Calculated properties

Compound, Symmetry, System, Functional, Remark, Result, observed
C8 Si7 Sn1, R3m, -, DFT-PBE, doubtful: the gap is so narrow that the bands may be inverted, hole mass (harmonic mean over directions) 0.618 m_e, -
Mg1 Pb1 Te4 Zn2, P-4m2, -, MACE-MPA-0 (machine-learned potential), -, lowest optical phonon at the zone centre (negative if imaginary) 17.37 cm⁻¹, -
Hf1 Mo1 S4, C2/m, -, rev-vdW-DF2, -, energy of formation -1.16 eV/atom, -
C1 Ti1, P63mc, at the lattice parameters of SnC, DFT-PBEsol, -, lowest optical phonon at the zone centre (negative if imaginary) 173.2 cm⁻¹, -
C1 Ge2 O6, C2, -, DFT (LDA), -, energy of formation -1.66 eV/atom, -
In5 N6 Sc1, P31m, -, PET-OMat-S (machine-learned potential), without LO-TO splitting, top optical phonon 567 cm-1, -
ZnSc2O4 spinel, -, +2% (001) biaxial strain, DFT-PBEsol, -, density 4.350 g/cm³; mean distance to the nearest neighbour 2.051 Å; shortest distance from Sc to its first shell of neighbours 2.092 Å; longest distance from Sc to its first shell of neighbours 2.121 Å; strain normal to the (001) plane -2.026 %, -
O2 Ti1, P42/nmc, pressurized to 6 GPa, SevenNet-0+D3(BJ) (machine-learned potential), -, volume 9.4 Å³/atom, O2 Ti1 (P42/mnm) at ambient pressure: volume = 10.38 Å³/atom (diffraction)
Sr4Te3Se, Pm-3m, -, DFT-PBEsol, -, volume 34.7 Å³/atom, -
ζ′-Ag2Ga, -, pressurized to 6 GPa, DFT-PBEsol, -, volume 15.5 Å³/atom, -
Ga1 In2 S2 Te2, Pm, -, DFT-r2SCAN, -, density of states within about 0.4 eV of the Fermi level 0.255 states/eV per atom, -
TiSnSi8C10, R3m, -, DFT-PBEsol, -, energy of formation -0.06 eV/atom, -
Bi1 Sb3 Se2 Te4, -, atomically thin sheet, HSE06@PBE, -, electron affinity 4.13 eV, -
Au1 Ti2, I4/mmm, pressurized to 1.5 GPa, SCAN, -, mean Fermi velocity 4.144 10⁵ m/s, -
Si4 Ta1 Ti3, Pmmm, uniaxial strain ε = -0.8% along [100], DFT-PBE, -, density of states within about 0.2 eV of the Fermi level 0.571 states/eV per atom, -
S1 Sc1, Fm-3m, at the lattice parameters of LaS, DFT-PBE, -, mean distance to the nearest neighbour 2.939 Å; mean distance from the Sc site to its 6 nearest neighbours 2.939 Å, -
Mn2 S1 Se1, P-6m2, uniaxial strain ε = +1% along [1-100], DFT-PBE, -, net moment 0.00 μB/atom, -
Al3 Ga1 O6, R3, uniaxial strain ε = +3% along [0001], DFT-PBEsol, -, "energy relative to the unstrained cell 9.046 meV/atom; uniaxial stress, positive in tension 11.28 GPa", -
Al1 Ga3 N3 P1, P3m1, -, DFT-PBE, -, lattice constant a 3.361 Å; lattice constant c 11.17 Å; density 4.696 g/cm³; mean distance to the nearest neighbour 1.995 Å; shortest distance from N to its first shell of neighbours 1.895 Å; longest distance from N to its first shell of neighbours 2.037 Å, -
In1 Li1 O2, Cmmm, -, mBJ, -, mean electron mass 0.46 m_e, -
In2AlN3, I-4m2, -, DFT-PBE, -, transverse speed of sound in a polycrystal 3.393 km/s; elastic Debye temperature 467.4 K, -
Co3CdN, Pm-3m, -, DFT-PBE, -, density of states within about 0.2 eV of the Fermi level 0.866 states/eV per atom; spin polarisation near the Fermi level -60.21 %; largest spin moment on one atom 1.194 μB, -
Ge1 Si7, Cmm2, pressurized to 4.5 GPa, PET-OMAD-S (machine-learned potential), without LO-TO splitting, top optical phonon 541 cm-1, -
orthorhombic Bi2Se3, Pnma, -, DFT-PBE, -, volume 30.5 Å³/atom, volume = 28.11 Å³/atom (diffraction)
RhCo3, Cmmm, +3% shear strain between [001] and [010], MACE-MPA-0 (machine-learned potential), -, energy relative to the unstrained cell 4.690 meV/atom; shear stress 4.168 GPa, -
Ga1 Sn1 Zr6, P-6m2, -1% (0001) biaxial strain, DFT-PBE, -, "energy relative to the unstrained cell 3.221 meV/atom; mean in-plane stress, positive in tension -2.110 GPa", -
Ag2 In1 Sn1, P-6m2, -, DFT-PBE, -, density of states within about 0.2 eV of the Fermi level 0.398 states/eV per atom, -
O6 Ru1 Sn1 Sr2, C2/m, uniaxial strain ε = -0.5% along [100], DFT-PBE, -, calculated band gap 0.00 eV, -
TiW2NbO8, Pmmm, +3% uniaxial strain along [010], MACE-MPA-0 (machine-learned potential), doubtful: it relaxed to a cell whose proportions differ from the given one's by over 8%, volume 12.3 Å³/atom, -
Ge3 N8 Si2 Sn1, Pm, +3.6% (001) biaxial strain, DFT-r2SCAN, -, volume 12.8 Å³/atom, -
C, -, "atomically thin sheet, strained -0.8% along both in-plane axes", DFT-r2SCAN, doubtful, work function 4.20 eV, -
As1 Ni2 Sb1, P-6m2, pressurized to 2 GPa, optB88-vdW, -, volume 16.3 Å³/atom, -